With PET-OMAD-S (machine-learned potential), we obtain for InNi2Ta [Fm-3m] a GH of 54.17 GPa, an aggregate Young's modulus Y (VRH) of 148.1 GPa, an elastic modulus C11 of 219.1 GPa, an elastic modulus C12 of 168.4 GPa, an elastic modulus C44 of 89.53 GPa and a ν (Hill average) of 0.367.
Calculations on Cs2SN2 [R-3m] with r²SCAN yield a CBM effective mass of 1.12 m0.
Calculations on Pt3Si2 [Cmcm] with WC yield a density of states within about 0.4 eV of the Fermi energy of 0.329 states/eV per atom.
With LDA, we obtain for tungsten oxytetrachloride (WOCl4) [I4] a calculated band gap of 1.81 eV.
With LDA, we obtain for NbNi3 [Pm-3n] an enthalpy of formation of -0.25 eV atom⁻¹. Measurements on NbNi3 (Pmmn) find a formation enthalpy of -127.2 kJ/mol (powder, calorimetry).
With HSE12, we obtain for RhSSc [F-43m] a calculated band gap of 0.55 eV.
Calculations on Ag2AsPSr2 [P-6m2] with PET-OMat-S (machine-learned potential) yield a volume of 24.7 Å³ per atom.
With GGA-PBEsol, we obtain for BAl6P6As [R3m] an enthalpy of formation of -0.40 eV atom⁻¹.
Calculations on F6HfSr [R-3m] with r²SCAN yield a CBM effective mass of 0.79 m0.
With GGA-PBEsol, we obtain for Hf2WRu [P4/mmm] a calculated band gap of 0.00 eV.
With PET-OMat-S (machine-learned potential), we obtain for N5Nb3TaTi [P3m1] a volume of 10.8 Å³ per atom.
With GGA-PBEsol, we obtain for YCo2BSi [I4mm] a density of states within about 0.2 eV of the Fermi energy of 0.429 states/eV per atom, a GH of 115.3 GPa, an aggregate Young's modulus Y (VRH) of 279.0 GPa, an elastic modulus C11 of 323.0 GPa, an elastic modulus C12 of 120.1 GPa and an elastic modulus C13 of 104.0 GPa.
Calculations on AlGa4InP6 [P3m1] with r²SCAN yield an a of 3.908 Å, a lattice constant c of 19.21 Å, a theoretical density of 3.963 g/cm^3 and a ⟨dNN⟩ of 2.373 Å.
Calculations on Mg4PdAg [P4/mmm] with HSE yield an enthalpy of formation of -0.38 eV atom⁻¹.
With SOGGA11, we obtain for Sn4GeSe5 [I4] (remark: doubtful: the gap is so narrow that the bands may be inverted) a CBM effective mass of 0.11 m0.
With PET-OMAD-S (machine-learned potential), we obtain for Ag2HgS2SnTe2 [Fmm2] (remark: without LO-TO splitting) a maximum zone-center phonon frequency (no LO-TO splitting) of 289 1/cm.
Calculations on Al2BrClS2 [Cm] (-1.2% (010) biaxial strain) with HSE06+D3 yield an a of 13.96 Å, a b of 3.679 Å, a lattice constant c of 6.656 Å, a theoretical density of 2.481 g/cm^3, a ⟨dNN⟩ of 2.206 Å and a distance from bromine to the closest atom in its first coordination shell of 2.242 Å.
Calculations on cubic perovskite cesium magnesium chloride with MN12-SX yield a calculated band gap of 5.96 eV. Measurements on CsMgCl3 (P63/mmc) find a band gap of 8.5 eV.
Calculations on ilmenite-type ZnGeO3 [R-3] (+1.5% biaxial strain in the (11-20) plane) with GGA-PBEsol yield a calculated lowest direct band-gap energy E_dir of 2.349 eV.
Calculations on BGeTa2 [P63/mmc] with LDA yield a density of states within about 0.2 eV of the Fermi energy of 0.464 states/eV per atom.
Calculations on BiMoN3 [Cmcm] with SevenNet-l3i5 (machine-learned potential) yield a lowest Γ-point phonon frequency excluding acoustic modes (imaginary reported as negative) of -69.58 1/cm.
With GGA-PBEsol, we obtain for RbCdPO4 [I-4] (remark: without LO-TO splitting) a maximum zone-center phonon frequency (no LO-TO splitting) of 1000 1/cm.
With r²SCAN, we obtain for Cd3S4Zn [P63mc] a lattice thermal conductivity (κxx + κyy + κzz)/3 at room temperature of 9.619 W/(m·K), a lattice thermal conductivity κ⊥ (normal to c) at room temperature of 9.137 W/(m·K), a κL along the c axis at room temperature of 10.58 W/(m·K) and a mean phonon thermal conductivity κph at room temperature, excluding phonon-isotope scattering of 10.08 W/(m·K).
Calculations on BaBi2CaZn [Cmc21] with HSE yield a calculated band gap of 0.44 eV.
With GGA-PBEsol, we obtain for TiAlSe [P4/nmm] (on the lattice of ZrAlSe) a ⟨dNN⟩ of 2.684 Å and a mean distance d_avg of the 9 nearest atoms from the Ti site of 2.866 Å.
Calculations on CGeSi [Imm2] (+3% [100] uniaxial strain, lateral dimensions fixed) with GFN1-xTB (tight binding) (remark: without LO-TO splitting) yield a maximum zone-center phonon frequency (no LO-TO splitting) of 535 1/cm.
With r²SCAN, we obtain for GaInS2 [R3m] an elastic modulus C13 of 10.65 GPa, an elastic modulus C33 of 13.65 GPa, an elastic modulus C44 of 7.90 GPa, a ν (Hill average) of 0.259, a polycrystalline longitudinal sound velocity of 3.004 km s⁻¹ and a S-wave velocity of the polycrystalline material of 1.714 km s⁻¹.
Calculations on RuTaW2 [C2/m] with SevenNet-l3i5 (machine-learned potential) yield a GH of 71.32 GPa, an aggregate Young's modulus Y (VRH) of 196.9 GPa, a ν (Hill average) of 0.381, a polycrystalline longitudinal sound velocity of 4.699 km s⁻¹, a S-wave velocity of the polycrystalline material of 2.063 km s⁻¹ and a θD from the mean sound velocity of 274.7 K.
With GGA-PBEsol, we obtain for Cu2HfRb2S4 [C222] a bulk modulus B of 35 GPa.
With MACE-MPA-0 (machine-learned potential), we obtain for Mg2TiO4 [P-3m1] (+1.5% shear strain between [1-100] and [0001]) an E_strain of 0.295 meV per atom and a shear stress of 0.540 GPa.
Calculations on Ag2Cu2Ni [Cm] with WC yield a volume of 13.4 Å³ per atom.
With r²SCAN, we obtain for La2AgP2O [C2/m] an enthalpy of formation of -1.88 eV atom⁻¹.